Calculated properties

ordered AgI0.25Br0.75 (No. 221) / WC (remark: doubtful: it includes the strain energy of another functional's geometry) / E_mix (ref. AgBr and AgI, both Fm-3m): 4.265 meV per atom
ordered Mg0.8Zn0.2S (No. 12) / PBE / lattice parameter a: 12.19 Å / unit cell dimension b: 3.679 Å / c: 9.006 Å
Pt / revPBE (remark: doubtful) / DOS within ~0.4 eV of EF: 1.585 states/eV per atom
WSiC2 (No. 156), gallium substituting for silicon (Ga_Si) (site 2 of 3), substitution level 1/12 / r²SCAN+D3(BJ)-ATM / DOS within ~0.4 eV of EF: 0.317 states/eV per atom
In2GaAlAs4 (No. 8), (010) surface, 10.5 Å thick film / PBE / computed lowest direct bandgap: 0.862 eV
HfSSe (C2/m) / GLLB-SC / harmonic average of the effective mass of holes over crystal directions: 0.308 m₀
Ta2TeSe2S (P3m1) / PBE+D3(BJ) / mean atomic volume: 21.5 Å³ per atom
InGaPAs (No. 156), (11-20) surface, 6.2 Å thick film / r²SCAN+D3(BJ) / conduction band minimum below the vacuum level: 4.31 eV
C49 TiSi2 (Cmcm), (100) surface, 3.5 Å film / LDA / surface energy per unit area: 2.48 J/m²
ordered Mg0.25Zn0.75O (No. 215) / PBE0@PBE / computed bandgap energy: 3.85 eV [experiment: Mg0.25Zn0.75O (alloy, P63mc): band gap = 3.83 eV (film, optical absorption)]
ordered W0.5Mo0.5N (No. 156) / PBE / lattice parameter a: 2.937 Å / c: 19.08 Å
BaH2 (Pnma), (100) surface, 6.6 Å film / r2SCAN / surface energy per unit area: 0.44 J/m²